DFT results

[MS2] TaCo (space group Pm-3m, #221) (remark: not the ground state): near-Fermi-level density of states (DOS, window half-width ≈ 0.2 eV) = 0.370 states/eV per atom, mean carrier speed at the Fermi energy = 4.845 10⁵ m/s, spin polarization P close to the Fermi level = 28.54 %, maximum local spin moment = 1.577 Bohr magnetons
[r²SCAN] HfGe3 (space group Cmcm, #63): near-Fermi-level density of states (DOS, window half-width ≈ 0.2 eV) = 0.268 states/eV per atom
[N12] CoNi3Mn2 (space group P3m1, #156): near-Fermi-level density of states (DOS, window half-width ≈ 0.2 eV) = 1.327 states/eV per atom, spin polarization P close to the Fermi level = -36.08 %, maximum local spin moment = 1.569 Bohr magnetons
[HSE06] Y3Os2Au (space group P4/mmm, #123): near-Fermi-level density of states (DOS, window half-width ≈ 0.2 eV) = 0.302 states/eV per atom
[SOGGA11] Hg3Cu7 (space group C2/m), +3% uniaxial strain along [001]: near-Fermi-level density of states (DOS, window half-width ≈ 0.2 eV) = 0.285 states/eV per atom
[r2SCAN+rVV10] MoRu5 (space group Cmmm, #65): near-Fermi-level density of states (DOS, window half-width ≈ 0.2 eV) = 1.067 states/eV per atom
[PBEsol] SrPdNiZn5 (space group Imm2, #44): near-Fermi-level density of states (DOS, window half-width ≈ 0.2 eV) = 0.454 states/eV per atom
[revTPSS] MnRh2Al4 (space group R-3m, #166), same cell size and shape as MnCo2Al4: near-Fermi-level density of states (DOS, window half-width ≈ 0.2 eV) = 0.310 states/eV per atom, spin polarization P close to the Fermi level = -13.89 %, maximum local spin moment = 2.819 Bohr magnetons
[r²SCAN] ordered CaAuGa1.5Al0.5 (space group Cm, #8), uniaxial [100] strain of +3.6%: near-Fermi-level density of states (DOS, window half-width ≈ 0.2 eV) = 0.277 states/eV per atom, strain energy per atom = 8.539 meV atom⁻¹, axial stress under uniaxial loading (tensile positive) = 3.792 GPa
[MGGAC] Pd2Co3In3 (space group P-62m): near-Fermi-level density of states (DOS, window half-width ≈ 0.2 eV) = 0.472 states/eV per atom, spin polarization P close to the Fermi level = -33.01 %, maximum local spin moment = 1.780 Bohr magnetons
[TM] hcp Co (space group P63/mmc), -2.4% uniaxial strain along [1-100], other dimensions held: near-Fermi-level density of states (DOS, window half-width ≈ 0.2 eV) = 0.831 states/eV per atom, spin polarization P close to the Fermi level = -65.62 %, maximum local spin moment = 1.607 Bohr magnetons, strain energy per atom = 8.055 meV atom⁻¹, axial stress under uniaxial loading (tensile positive) = -10.69 GPa; vs experiment: unstrained Co (P63/mmc): ordered moment 1.71 μB (powder, for Co)
[PBEsol] CaRhInSn (space group Cmc21), at 2 GPa: near-Fermi-level density of states (DOS, window half-width ≈ 0.2 eV) = 0.456 states/eV per atom, Hill shear modulus = 38.25 GPa, Young's modulus E in the Hill approximation = 100.2 GPa, Poisson's ratio from the Hill-averaged bulk and shear moduli = 0.310, polycrystalline longitudinal sound velocity = 4.331 km s⁻¹, shear sound speed (polycrystalline) = 2.274 km s⁻¹